Simulation summary

LiAg$_{3}$Pd$_{2}$H$_{4}$ [No. 38], uniaxial strain ∥ [100]: -1% by MS2 => electronic density of states near the Fermi level (within about 0.2 eV) 0.127 states/eV per atom
V$_{2}$S$_{5}$ (vanadium pentasulfide) [No. 139] by PET-OMat-S (machine-learned potential) => heat of formation -0.3 eV/atom
NbWTi2O8 [Pm], -1% biaxial strain in the (001) plane by RPBE => electronic density of states near the Fermi level (within about 0.4 eV) 0.410 states/eV per atom
MgRuSn4 [I4/mcm] by GGA-PBE => a-axis length 6.851 Å, cell length c 11.39 Å, ρ 7.461 g cm⁻³, avg. NN distance r$_{NN}$ 2.866 Å, shortest Ru–X distance (X in the first shell) 2.846 Å, maximum distance from Ru to its first-shell neighbors 2.876 Å; vs experimental value: a = 6.747, c = 11.181 Å (diffraction)
EuIn$_{2}$As$_{2}$ [No. 194] by GGA-PBEsol => a-axis length 4.210 Å, cell length c 17.51 Å, ρ 6.567 g cm⁻³, avg. NN distance r$_{NN}$ 2.768 Å, shortest As–X distance (X in the first shell) 2.703 Å, maximum distance from As to its first-shell neighbors 3.027 Å; vs experimental value: a = 4.207, c = 17.889 Å (single crystal, single-crystal X-ray diffraction), density = 6.438 g/cm³ (hexagonal, single crystal, 90 K, calculated from X-ray cell)
Ba$_{2}$ZrTiO$_{6}$ [No. 225] by r²SCAN => heat of formation -3.6 eV/atom
ordered Zn$_{0.25}$Cd$_{0.75}$Te [No. 215], uniaxial strain ∥ [110]: -1.2% by GGA-PBE (remark: without LO-TO splitting) => highest-frequency Γ mode without LO–TO splitting 199 cm-1
Cd4SSeTe2 [Pm] by GGA-PBE => heat of formation -0.5 eV/atom
Ga3AlP3As [R3m], -4.5% biaxial strain in the (11-20) plane by GGA-PBEsol => a-axis length 3.789 Å, cell length c 36.40 Å, ρ 4.288 g cm⁻³, avg. NN distance r$_{NN}$ 2.303 Å, shortest As–X distance (X in the first shell) 2.353 Å, maximum distance from As to its first-shell neighbors 2.382 Å
HfTiV$_{2}$N$_{4}$ [No. 10] by GGA-PBE => electronic density of states near the Fermi level (within about 0.2 eV) 0.517 states/eV per atom
NiP$_{2}$O$_{6}$ (nickel metaphosphate) [No. 2] by HSE06 => magnetic moment 0.2 μB/atom
ScSbSeTe$_{2}$ [No. 8] by PET-MAD-S 1.6+D3(BJ) (machine-learned potential) => arithmetic mean of the Voigt and Reuss shear moduli 15.28 GPa, E$_{VRH}$ 39.84 GPa